{"formula": "Lu3GaO6", "sg": "R3, #146", "xc": "DFT-LDA", "energy of formation [eV per atom]": -3.39}
{"formula": "trigonal magnesium arsenide", "xc": "GGA-PBEsol", "energy of formation [eV per atom]": -0.61, "experiment": "Mg3As2 (phase not stated): formation enthalpy = -371.5 kJ/mol (298 K)"}
{"formula": "AlGa3As4", "sg": "Pmm2, #25", "case": "+2% biaxial strain in the (100) plane", "xc": "MS2", "hole mass (harmonic mean over directions) [m_e]": 0.142}
{"formula": "Zn2MgS3", "sg": "P3m1, #156", "case": "+3% biaxial strain in the (0001) plane", "xc": "DFT-LDA", "strain normal to the (0001) plane [%]": -2.039}
{"formula": "BiLiO2", "sg": "P4mm, #99", "xc": "SevenNet-l3i5+D3(BJ) (machine-learned potential)", "remark": "doubtful: the cell is unstable against strain in DFT", "elastic constant C11 [GPa]": 116.8, "elastic constant C12 [GPa]": 135.6, "elastic constant C13 [GPa]": 8.51, "elastic constant C33 [GPa]": 56.23, "elastic constant C44 [GPa]": 4.74}
{"formula": "MoZr2TiB8", "sg": "Pmmm, #47", "xc": "WC", "density of states within about 0.4 eV of the Fermi level [states/eV per atom]": 0.252}
{"formula": "BiSbTe3", "sg": "P2/m, #10", "case": "+3% uniaxial strain along [010]", "xc": "PBE+D3(BJ)", "remark": "doubtful", "energy relative to the unstrained cell [meV/atom]": 4.505}
{"formula": "WTaTe4", "sg": "P-6m2, #187", "xc": "optB88-vdW", "remark": "doubtful: it includes the strain energy of another functional's geometry", "energy of formation [eV per atom]": -0.12}
{"formula": "rhombohedral perovskite lanthanum manganite", "case": "spins alternating (0001) planes", "xc": "GGA-PBEsol", "density of states within about 0.2 eV of the Fermi level [states/eV per atom]": 0.316, "spin polarisation near the Fermi level [%]": 87.54, "largest spin moment on one atom [μB]": 3.931, "energy relative to the ferromagnetic start [meV per Mn atom]": 176.5, "experiment": "LaMnO3 (orthorhombic, Pnma): ordered moment = 3.7 μB (for Mn, 4.2 K)"}
{"formula": "CSi2", "sg": "P3m1, #156", "xc": "PET-OMAD-S (machine-learned potential)", "volume [Å³ per atom]": 12.8}
{"formula": "Ag3Cu2NiSn2", "sg": "Pm", "case": "+1.5% biaxial strain in the (001) plane", "xc": "GGA-PBEsol", "calculated band gap [eV]": 0.00}
{"formula": "SiGe", "sg": "P-3m1, #164", "case": "-4.5% uniaxial strain along [0001], other dimensions held", "xc": "DFT-LDA", "remark": "without LO-TO splitting", "top optical phonon [cm⁻¹]": 525, "experiment": "Si0.5Ge0.5 (diamond-type random alloy, Fd-3m): highest zone-centre phonon = 490 cm⁻¹ (film, 300 K, Raman scattering)"}
{"formula": "NbBiLi2O6", "sg": "R-3, #148", "xc": "DFT-LDA", "energy of formation [eV per atom]": -2.24}
{"formula": "WHfCN", "sg": "P3m1, #156", "xc": "GGA-PBEsol", "energy of formation [eV per atom]": -0.74}
{"formula": "AlLa3C", "sg": "Pm-3m, #221", "case": "+3.6% shear strain between [110] and [001]", "xc": "GGA-PBEsol", "mean distance to the nearest neighbour [Å]": 2.771, "shortest distance from C to its first shell of neighbours [Å]": 2.568, "longest distance from C to its first shell of neighbours [Å]": 2.568}
{"formula": "BaTiO3 (BTO)", "sg": "Amm2, #38", "xc": "GW (G₀W₀@PBE)", "calculated band gap [eV]": 4.05, "experiment": "BaTiO3 (tetragonal, P4mm): band gap = 3.2 eV"}
{"formula": "MgZn2O3", "sg": "Cm", "case": "+2% uniaxial strain along [010], other dimensions held", "xc": "HSE06@PBE", "calculated smallest direct gap [eV]": 3.074, "experiment": "MgZn2O3 (alloy, P63mc): band gap = 3.99 eV (film, optical transmission)"}
{"formula": "Zn4Gd7Li4Si10", "sg": "Cmmm, #65", "xc": "PBE+U", "net moment [μB per atom]": 2.00}
{"formula": "Fe3MnCu4O8", "sg": "R-3m, #166", "xc": "r²SCAN", "largest spin moment on one atom [μB]": 4.120}
{"formula": "In5PAs4", "sg": "I-4, #82", "case": "-3% uniaxial strain along [100]", "xc": "DFT-LDA", "calculated band gap [eV]": 0.00}
{"formula": "GeSe (germanium selenide)", "case": "two-dimensional structure, +0.75% uniaxial strain along a shortest lattice vector", "xc": "DFT-LDA", "lowest optical phonon at the zone centre (negative if imaginary) [cm⁻¹]": 73.48}
{"formula": "γ′-tetranickel nitride", "xc": "PET-OMat-S (machine-learned potential)", "volume [Å³ per atom]": 10.3}
{"formula": "Mn8Nd3Ge4", "sg": "P63mc, #186", "xc": "GGA-PBE", "volume [Å³ per atom]": 16.9}
{"formula": "1T-tin diselenide", "case": "-1% uniaxial strain along [1-100]", "xc": "HSE06@PBE", "calculated band gap [eV]": 0.87, "experiment": "unstrained SnSe2 (1T layered hexagonal (trigonal), P-3m1): band gap = 1.21 eV (77.6 K, scanning tunneling spectroscopy)"}
{"formula": "MoWS3Se", "sg": "R3m, #160", "xc": "GFN1-xTB (tight binding)", "mean electron mass [electron masses]": 0.78}
{"formula": "ZrHfN2", "sg": "Pmma, #51", "case": "-3.6% biaxial strain in the (010) plane", "xc": "r²SCAN", "density of states within about 0.2 eV of the Fermi level [states/eV per atom]": 0.214, "energy relative to the unstrained cell [meV/atom]": 61.83, "mean in-plane stress, positive in tension [GPa]": -24.33}
{"formula": "V3Sb2Se3", "sg": "P-62m, #189", "case": "-1.2% uniaxial strain along [0001]", "xc": "PET-OMat-S (machine-learned potential)", "energy relative to the unstrained cell [meV/atom]": 0.383, "uniaxial stress, positive in tension [GPa]": -0.505}
{"formula": "Ni9Al3C", "sg": "P4/mmm", "case": "-1.2% biaxial strain in the (001) plane", "xc": "GGA-PBE", "volume [Å³ per atom]": 11.0}
{"formula": "PbTe", "sg": "Fm-3m", "case": "at 4 GPa", "xc": "GGA-PBEsol", "bulk modulus [GPa]": 62, "experiment": "PbTe (Fm-3m) at ambient pressure: bulk modulus = 39.8 GPa"}
{"formula": "ZrSi7C4Ge4", "sg": "P3m1", "xc": "PET-OMAD-S (machine-learned potential)", "energy of formation [eV per atom]": 0.19}
{"formula": "Cs4SnS4", "sg": "P-43m", "case": "+3.6% biaxial strain in the (001) plane, other dimensions held", "xc": "GGA-PBEsol", "mean distance to the nearest neighbour [Å]": 2.904, "shortest distance from Cs to its first shell of neighbours [Å]": 3.508, "longest distance from Cs to its first shell of neighbours [Å]": 3.839}
{"formula": "Ge3Sn2SiN8", "sg": "Pm, #6", "case": "+1% uniaxial strain along [100]", "xc": "GGA-PBEsol", "remark": "doubtful", "hole mass (harmonic mean over directions) [m_e]": 3.354}